PBE gives the (100) face of molybdenum ruthenium germanide (MoRuGe$_2$) [P2$_1$] (t$_{film}$ = 4.9 Å) (remark: doubtful) a density of states N(E) averaged over approximately E$_F$ ± 0.2 eV of 0.332 states/eV per atom. In the lab, undoped RbI (Fm-3m) shows a band gap of 6.2 eV (at an uncertain temperature). PBE gives a Te substitutional on I in CsCl-type rubidium iodide (1/16 substitution) a calculated largest eigenvalue gap in the neighborhood of the Fermi level of 2.707 eV and a calculated highest occupied to lowest unoccupied eigenvalue gap of 0.000 eV. HSE06@PBE gives a Te substitutional on Se in a sheet of Ga$_2$AlIn$_3$S$_3$Se$_3$ (1/9 substitution) an electron affinity (EA) of 3.85 eV. PBEsol predicts that yttrium thorium phosphide (YThP$_4$) [Pmn2$_1$] has a heat of formation of -1.06 eV/atom. PBE+D3(BJ) gives a neutral S-on-W antisite (site 1 of 3) in NbW3S4Se4 [Pm] (24-atom cell) a density of states N(E) averaged over approximately E$_F$ ± 0.4 eV of 0.388 states/eV per atom. PBE predicts that a (010)-oriented LiNaH$_4$N$_2$ surface [Fdd2] (t$_{film}$ = 6.3 Å) has an electron affinity (EA) of 1.49 eV. As measured, bulk C (diamond, Fd-3m) has a band gap of 5.45 eV. HSE06@PBE predicts that the (111) surface of C [Fd-3m] (16.5 Å film, hydrogen-capped) has a calculated band-gap energy of 3.25 eV. PBEsol predicts that an Y substitutional on La in lithium lanthanum antimonide (LiLaSb$_2$) [P4/nmm] (1/8 substitution) has a substitutional energy of 0.40 eV. SevenNet-0 (machine-learned potential) predicts that magnesium cadmium hydride (Mg$_3$CdH$_8$) [Cmmm] has a heat of formation of -0.08 eV/atom. HSE06@PBE gives a (111)-oriented cesium hexachlorotellurate surface [Fm-3m] (t$_{film}$ = 11.6 Å) a calculated smallest valence-to-conduction band gap at the same k-point of 3.442 eV. r2SCAN+D3(BJ) predicts that Sn$_3$ZrSe$_3$S$_5$ [P1] has an avg. distance from S to its 3 NNs of 2.585 Å. SCAN predicts that a neutral N vacancy (next to 6 Zr) in hafnium zirconium nitride (HfZrN$_2$) [P-3m1] (cell size N$_{atoms}$ = 32) has a density of states N(E) averaged over approximately E$_F$ ± 0.4 eV of 0.272 states/eV per atom. PBEsol predicts that hafnium niobium carbide (Hf$_3$Nb$_2$C$_5$) [R-3m] has a heat of formation of -0.87 eV/atom. PBE gives tantalum niobium oxide (TaNbO$_5$) [Amm2] a heat of formation of -2.74 eV/atom. PBEsol predicts that the (010) surface of NiCu2 [Immm] (7.0 Å film) has an E$_{vac}$ − E$_F$ of 4.87 eV. PBE predicts that Cu3Au-type Ag$_3$Au has a density of states N(E) averaged over approximately E$_F$ ± 0.2 eV of 0.275 states/eV per atom. PET-OMAD-S (machine-learned potential) gives a (0001)-oriented β-germanium(IV) nitride surface [P6$_3$/m] (t$_{film}$ = 4.6 Å) a surface energy per unit area of 2.17 J m-2. PBE predicts that In$_2$PAs [P3m1] has a mean atomic volume of 28.0 Å³/atom. PBE+D3(BJ) gives a neutral Se vacancy (site 4 of 7) in W$_4$Se$_7$Te [Pm] (cell size N$_{atoms}$ = 24) a mean outward relaxation of the nearest neighbours around the defect of -0.078 Å and a max. displacement of host atoms of 0.118 Å. WC gives Ir3Ge7-type molybdenum antimonide a density of states N(E) averaged over approximately E$_F$ ± 0.4 eV of 0.840 states/eV per atom. PBEsol predicts that a S substitutional on Cl in CsHClF [Ima2] (1/8 substitution) has an a-axis lattice constant of 8.416 Å, a cell length b of 7.074 Å, a length of lattice vector c of 6.454 Å, an average distance from the dopant site to its nearest neighbor of 1.714 Å and a ΔV$_{atom}$/V$_{atom}$ of -1.184 %. r²SCAN gives Si substituting for P (next to 1 Al and 3 Ga) in GaAl2P3 [P3m1] (8.33% Si) (remark: doubtful: the moment doesn't fit the electron count, so bands are partly filled on this k-mesh) a total spin magnetic moment of the cell of 0.555 μ_B and a largest local spin magnetic moment μ$_{spin}$ of 0.088 μ_B. HSE06@PBE gives magnesium zinc cadmium oxide (MgZn$_2$Cd$_2$O$_5$) [Cm] a calculated band-gap energy of 2.01 eV. PBEsol predicts that a (101)-oriented ThCr2Si2-type Rh$_2$BaAs$_2$ surface [I4/mmm] (t$_{film}$ = 7.7 Å) has a density of states N(E) averaged over approximately E$_F$ ± 0.2 eV of 0.294 states/eV per atom. PBE predicts that the (010) surface of WMn [Cmm2] (4.2 Å film) has a calculated band-gap energy of 0.00 eV. r2SCAN+rVV10 predicts that Au substituting for Zn in AlGaZnO4 [Imma] (1 in 4) has a total spin magnetic moment of the cell of 1 μ_B and a largest local spin magnetic moment μ$_{spin}$ of 0.406 μ_B. revPBE predicts that PdAg2 [Immm] has a density of states at the Fermi level of 0.298 states/eV per atom and a mean carrier speed at the Fermi energy of 10.10 10⁵ m/s. r²SCAN gives SnSiGe$_2$ [P-4m2] (remark: doubtful: it includes the strain energy of another functional's geometry) an excess enthalpy over a mechanical mixture of F-43m SiGe and F-43m SnGe of 47.06 meV per atom. PBE gives a Sn substitutional on Ge in MoGeSi [I4mm] (1/9 substitution) an a-axis lattice constant of 3.293 Å, a length of lattice vector c of 8.153 Å, an average distance from the dopant site to its 10 nearest neighbors of 2.756 Å and a ΔV$_{atom}$/V$_{atom}$ of 1.811 %. PBEsol predicts that a (100)-oriented orthorhombic nickel germanide surface (t$_{film}$ = 10.6 Å) has a mean NN distance of 2.343 Å, an extent of the slab's atomic coordinates along the surface normal of 9.885 Å and a minimum nearest-neighbour distance of 2.306 Å. PBE predicts that In$_2$Al$_2$Sb$_3$As [Cmm2] has a Hill-averaged shear modulus G$_H$ of 25.11 GPa, a Young's modulus (Voigt–Reuss–Hill average) of 63.25 GPa, an excess enthalpy over a mechanical mixture of P-43m In$_4$Sb$_3$As and P-43m Al$_4$Sb$_3$As of 13.38 meV per atom, a ν (Hill average) of 0.260, an estimated Vickers hardness (empirical correlation) of 3.791 GPa and an isotropic aggregate V$_P$ of 4.034 km s⁻¹. LAK gives a 2D form of W$_3$S$_4$Se$_2$ [Cm] (2-layer) a calculated band-gap energy of 1.29 eV.